First-principles data

Compound, Space group, Case, Theory, Remark, Result, experimental value
La2NiP2, P63/mmc, -, DFT (r2SCAN), -, bulk modulus B_0 96 GPa, -
GdFeNi₄, #65, (221)-oriented surface, DFT (r2SCAN), -, workfunction 3.88 eV, -
CoNiB, Fmmm, "double counting: fixed, bands: r2scan, kelvin: 600", r2SCAN+DMFT at 600 K with a fixed double counting, with mostly assumed scattering, paramagnetic DMFT electronic thermal conductivity at 600 K 29.5 W/mK, -
La2SnO5, Pnma, (110) surface, DFT (r2SCAN), -, surface formation energy 0.90 J m⁻², -
CoNi2CuSi4, R-3m, -, DFT (PBEsol), -, theoretical density 5.99 g/cm³; energy above the convex hull of competing phases 53 meV atom⁻¹; density of states at the Fermi level 0.30 per eV per atom, -
Sr₁₆NiGa₄Si₂₇, #187, -, r2SCAN+rVV10, -, atomic volume 22.6 Å3/atom, -
Ni₂Ir₂Cu, #12, -, "r2SCAN+rVV10, from the optical spectrum", -, plasma frequency of the Drude term 4.34 eV, -
Ac₂Cu₂O₅, #46, -, r2SCAN+U, the magnetic order is undecided, net spin moment 0.11 μ_B/atom, -
PdAu2Be3, Cmcm, -, DFT (r2SCAN), -, net spin moment 0.00 μ_B/atom, -
Tl₄Al₃Ge₃O₁₂I, #218, temperature: 300, "Boltzmann equation in PET-MAD, on a structure that the potential relaxed and DFT didn't", -, "MLIP-BTE fraction of phonon thermal conductivity arising from intermode tunneling at 300 K 51.77 %; four-phonon scattering fraction for heat-carrying phonons at 300 K (BTE, MLIP) 11.3 %; phonon MFP at 50% of cumulative κ_L at 300 K from the Boltzmann transport equation with an MLIP 1.6 nm; phonon thermal conductivity along a at 300 K from the BTE with MLIP force constants 0.85 W/mK; MLIP-based phonon thermal conductivity in the b direction at 300 K from Boltzmann transport theory 0.85 W/mK; κ_L,c(300 K) from MLIP + phonon BTE 0.85 W/mK", -
Cs₂BiVO₆, #62, temperature: 300, Boltzmann equation in PBEsol, -, "average lattice thermal conductivity at 300 K from the Boltzmann transport equation (PBEsol) 0.64 W/mK; phonon thermal conductivity κ_ph in the direction where it is lowest, from the Boltzmann equation with the PBEsol functional at 300 K 0.31 W/mK; lattice thermal conductivity anisotropy κ_max/κ_min at 300 K (PBEsol, BTE) 3.46; average fractional linewidth Γ/ω at T = 300 K from the phonon BTE with PBEsol force constants 7.69 %; relative contribution of phonon coherences to the lattice thermal conductivity at 300 K (BTE, PBEsol) 35.17 %", -
SnGe₂Te₃, #156, -, r2SCAN+rVV10, -, atomic volume 28.7 Å3/atom, -
Ge₉Si, #119, temperature: 300, DFT (r2SCAN), -, lattice thermal conductivity along [001] at 300 K obtained by solving the BTE with r2SCAN force constants 29.37 W/mK, -
Hg₂CoMoO₆, #1, -, r2SCAN+U, -, net spin moment 0.00 μ_B/atom, -
RhTe₂, #164, -, DFT (LDA), -, ΔH_f -0.41 eV atom⁻¹, -
NbW₇, #123, -, "the bands' velocities (r2SCAN, with PBEsol's spin-orbit correction)", -, "Drude plasma frequency from r2SCAN, SOC-corrected where applicable 5.78 eV", -
Ho₃Ni₂TaO₉, #14, -, r2SCAN+U, -, theoretical density 9.07 g/cm³, -
TaC, #166, -, DFT (r2SCAN), -, theoretical density 13.98 g/cm³; energy above the convex hull of competing phases 158 meV atom⁻¹; cohesive energy 8.32 eV atom⁻¹; density of states at the Fermi level 0.37 per eV per atom, "TaC (Fm-3m): density = 14.3 g/cm³ (298 K); TaC (NaCl type, Fm-3m): cohesive energy = 8.49 eV per atom"
CrTi₂V₂O₈, #1, -, r2SCAN+U, -, shear modulus G 88 GPa; modulus of elasticity 228 GPa, -
half-Heusler LiMgAs, -, -, hybrid DFT (HSE06), -, net spin moment 0.00 μ_B/atom, -
LiAl₃B₈, #191, spin-orbit: if heavy, anisotropic Eliashberg theory in r2SCAN, -, "anisotropic Eliashberg T_c (r2SCAN, with any spin-orbit correction) 0.3 K", -
La₂YMg₂, #139, -, DFT (r2SCAN), -, net spin moment 0.00 μ_B/atom, -
rock-salt LaP, #225, -, r2SCAN+rVV10, -, atomic volume 27.7 Å3/atom, volume = 27.34 Å³/atom (diffraction)
CuGaGeSiAs₂P₂, #1, (011̄)-oriented surface, DFT (r2SCAN), may be polar, surface formation energy 0.98 J m⁻², -